Calculated properties

## CsNiCl3 (P63/mmc)
PBEsol results
atomic volume: 25.4 Å3/atom
observed: volume 25.93 Å³/atom (100 K, diffraction)

## AuAlPI (R3m)
LDA (VWN) results
calculated electronic band gap: 0.00 eV

## BaYAs (I4/mmm), ε_biax = +1% in the (110) plane
PET-OMAD-S (machine-learned potential) results
atomic volume: 27.8 Å3/atom

## BaIn2 (P4/nmm)
PET-OMAD-S (machine-learned potential) results
stiffness matrix element C44: 8.33 GPa
Poisson's ratio (Voigt–Reuss–Hill average): 0.302
longitudinal sound speed in the polycrystalline material: 2.677 km s⁻¹
transverse sound velocity v_t of the polycrystalline aggregate: 1.426 km s⁻¹
Debye temperature (elastic): 147.6 K

## HfZrNb2Si4 (Pmmm), at 6 GPa
PBE results
calculated electronic band gap: 0.00 eV

## PbSrTi2O6 (P4/mmm)
MACE-MPA-0 (machine-learned potential) results
E_form: -2.87 eV atom⁻¹

## 15R-ZnS
PBEsol results
conduction-band effective mass: 0.17 m_0
observed: ZnS (hexagonal (C6v)): electron mass 0.28 m_e (single crystal)

## ordered In0.5Al1.5O3 (R3)
PBEsol results
atomic volume: 9.5 Å3/atom

## MoGeSi (P4/mmm)
PBEsol results
DOS near E_F (about ±0.2 eV): 0.148 states/eV per atom

## C3Si (P-4m2), ε_biax = +1% in the (001) plane
GFN1-xTB (tight binding) results
atomic volume: 8.3 Å3/atom

## Sr2FeTaO6 (P4/mmm), uniaxially strained by +1.5% along [100], zero transverse strain
PBEsol results
DOS near E_F (about ±0.2 eV): 0.277 states/eV per atom
spin polarisation of the electronic states near the Fermi level: -43.70 %
maximum atom-resolved spin moment: 3.142 Bohr magnetons
strain energy E_s: 2.838 meV atom⁻¹
applied uniaxial stress (σ > 0 for tension): 5.051 GPa

## Ta2NbAsO10 (Amm2)
PET-MAD-S 1.6 (machine-learned potential) results
frequency of the lowest Γ-point optical mode (negative values denote imaginary frequencies): 51.28 cm⁻¹